The (100) surface of ZrCo4Ge6 (space group I-42m) (9.2 Å film) was studied in DFT-HSE06, where its density of states within about 0.2 eV of the Fermi level equals 0.308 states/eV per atom.
a (001)-oriented Ag2 Sc1 Zn1 surface (space group Cmcm) (9.2 Å thick film) was studied in DFT (LDA), where its density of states within about 0.2 eV of the Fermi level equals 0.772 states/eV per atom.
Within HSE12s+SOC, Ge2 Si2 Ta1 W1 (space group P4/mmm) is found to have a density of states within about 0.2 eV of the Fermi level of 0.185 states/eV per atom.
Within DFT-HSE06, a (10-10)-oriented Ba1 S3 Y2 surface (space group P-3m1) (13.8 Å thick film) is found to have a density of states within about 0.2 eV of the Fermi level of 0.343 states/eV per atom.
Within LDA (VWN), a thin (101)-oriented layer of Ba1 Mg1 (approximately 12 Å thick) is found to have a density of states within about 0.2 eV of the Fermi level of 1.064 states/eV per atom.
a (101)-oriented Mo3 Nb2 Ta1 surface (space group P4/mmm) (12.1 Å thick film) was studied in v2-sregTM, where its density of states within about 0.2 eV of the Fermi level equals 0.887 states/eV per atom.
A thin (001)-oriented layer of Ge1 Ni3 Si2 (t_film ≈ 8 Å, surface ∥ parent {101}_tet, Pt replacing the outermost Ni) was studied in DFT-PBEsol, where its density of states within about 0.2 eV of the Fermi level equals 0.451 states/eV per atom.
Within DFT-HSE06, a (110)-oriented Ir8 Ru1 surface (space group I4/mmm) (17.2 Å thick film) is found to have a density of states within about 0.2 eV of the Fermi level of 0.686 states/eV per atom.
a (100)-oriented Fe1 Ge2 Ru1 Sr1 surface (space group I-4m2) (6.1 Å thick film) was studied in DFT-r2SCAN, where its density of states within about 0.2 eV of the Fermi level equals 0.540 states/eV per atom, its spin polarisation near the Fermi level equals -11.73 % and its largest spin moment on one atom equals 2.982 μB.
Within r2SCAN+SOC, Ag2 As1 Se3 (space group Imm2) is found to have a density of states within about 0.2 eV of the Fermi level of 0.413 states/eV per atom.
Within r2SCAN+SOC, fcc Ag is found to have a density of states within about 0.2 eV of the Fermi level of 0.260 states/eV per atom and a mean Fermi velocity of 14.69 10⁵ m/s.
Within HSE03, a (110)-oriented As1 La2 Te1 surface (space group P4/mmm) (6.3 Å thick film) is found to have a density of states within about 0.2 eV of the Fermi level of 0.438 states/eV per atom.
a (10-11)-oriented Ni2 Pt1 Sn4 surface (space group R-3m) (10.7 Å thick film) was studied in DFT-r2SCAN, where its density of states within about 0.2 eV of the Fermi level equals 0.483 states/eV per atom.
Within HISS, the (110) surface of Ti5NiGa4 (space group P4/mmm) (7.8 Å film) (remark: doubtful) is found to have a density of states within about 0.2 eV of the Fermi level of 0.607 states/eV per atom.
Within DFT-PBEsol, L12 Cu3Zn is found to have a density of states within about 0.2 eV of the Fermi level of 0.289 states/eV per atom and a mean Fermi velocity of 10.65 10⁵ m/s.
Within HISS, a thin (11-20)-oriented layer of Ag1 Cu1 Sr1 (approximately 11 Å thick) (remark: doubtful) is found to have a density of states within about 0.2 eV of the Fermi level of 0.343 states/eV per atom.
a (100)-oriented In3 Zr1 surface (space group I4/mmm) (8.4 Å thick film) was studied in MS-B86bl, where its density of states within about 0.2 eV of the Fermi level equals 0.759 states/eV per atom.
Within r2SCAN+SOC, Ag3 Cu1 (space group P4/mmm) is found to have a density of states within about 0.2 eV of the Fermi level of 0.270 states/eV per atom and a mean Fermi velocity of 10.49 10⁵ m/s.
Within PBEsol+SOC, Co1 Ni3 (space group P4/mmm) is found to have a density of states within about 0.2 eV of the Fermi level of 1.181 states/eV per atom, a largest spin moment on one atom of 1.685 μB and a largest orbital moment on one atom, in size of 0.066 μB. As measured, Co1 Ni3 (alloy, Fm-3m) has an ordered moment of 1.9 μB (for Co, neutron diffuse scattering).
a (11-20)-oriented Ba1 Ir1 surface (space group P63/mmc) (10.5 Å thick film) was studied in BEEF-vdW (remark: doubtful), where its density of states within about 0.2 eV of the Fermi level equals 0.570 states/eV per atom.
Within HSE12s, a (010)-oriented Co2 Sc2 Si1 surface (space group C2/c) (10.0 Å thick film) is found to have a density of states within about 0.2 eV of the Fermi level of 0.569 states/eV per atom.
A thin (10-10)-oriented layer of Au1 Ca6 Sb2 (approximately 14 Å thick, indexed in the ordered unit cell, with Sr on the outermost Ca sites) was studied in DFT-r2SCAN, where its density of states within about 0.2 eV of the Fermi level equals 0.406 states/eV per atom.
a (100)-oriented Pt1 Te5 surface (space group Cmmm) (4.1 Å thick film) was studied in DFT-PBEsol (remark: doubtful), where its density of states within about 0.2 eV of the Fermi level equals 0.660 states/eV per atom.
Ca1 Ga1 Pt2 Sn1 (space group P4/nmm) was studied in r2SCAN+SOC, where its density of states within about 0.2 eV of the Fermi level equals 0.537 states/eV per atom.